We ran PBEsol on Si<sub>6</sub>VW<sub>2</sub> (space group Immm) and found that its lattice constant a is 3.184 Å, its lattice constant b is 7.809 Å, its lattice constant c is 9.521 Å, its density is 8.236 g/cm³, its mean distance to the nearest neighbour is 2.569 Å and its shortest distance between two atoms is 2.548 Å.
We ran PBEsol on the (11-20) surface of CaCd2P2 (space group P-3m1) (6.4 Å film) and found that its surface energy is 0.9 J/m2.
We ran LDA on rock-salt CHf and found that its density of states within about 0.4 eV of the Fermi level is 0.149 states/eV per atom, its shear modulus (Hill average) is 196.4 GPa, its Young's modulus (Hill average) is 473.5 GPa, its elastic constant C11 is 576.1 GPa, its elastic constant C12 is 114.0 GPa and its elastic constant C44 is 176.1 GPa. Measurements on it find a shear modulus of 195 GPa (room-temperature experiment of Brown et al. 1966), a Young's modulus of 461 GPa (room-temperature experiment of Brown et al. 1966), a C11 of 500 GPa (B1 NaCl, 298 K), a C12 of 114 GPa (B1 NaCl, 298 K) and a C44 of 180 GPa.
We ran HSE06 on a neutral selenium-on-sulfur antisite defect (site 3 of 4) in a sheet of HfS<sub>4</sub>Se<sub>2</sub>Sn<sub>2</sub> (calculated in a cell of 27 atoms) (remark: doubtful) and found that its ionization energy is 6.9 eV.
When As<sub>2</sub>Ga<sub>5</sub>In<sub>2</sub>P<sub>5</sub> (space group R3m) is calculated with PBEsol (remark: doubtful: it includes the strain energy of another functional's geometry), the formation energy is -0.3 eV/atom.
We ran LDA on CaPd<sub>2</sub>Si<sub>2</sub> (space group I4/mmm) and found that its volume is 17 Å³/atom.
We ran PBE+D3 on Sb4As3Br3 (space group P-1) and found that its density of states within about 0.4 eV of the Fermi level is 0.208 states/eV per atom.
We ran PBEsol on a neutral Li interstitial in GeSi7 (space group R3m) (32-atom cell) and found that its largest shift of a host atom is 0.091 Å.
We ran MACE-MPA-0 (machine-learned potential) on CdMgO<sub>2</sub> (space group P-4m2) and found that its volume is 14 Å³/atom.
When an isolated sheet of O<sub>4</sub>Pb<sub>3</sub>Sn is calculated with PBEsol, the formation energy is -1.1 eV/atom.
When a (010)-oriented surface of AsCa<sub>4</sub>I<sub>2</sub>P (space group C2/m) (6.5-Å-thick slab) is calculated with PBE, the mean distance to the nearest neighbour is 2.914 Å, the distance between the film's outermost nuclei is 4.446 Å and the shortest distance between two atoms is 2.670 Å.
When a (110)-oriented surface of B2 CoTi (6.3-Å-thick slab) is calculated with PBE, the surface energy is 1.8 J/m2.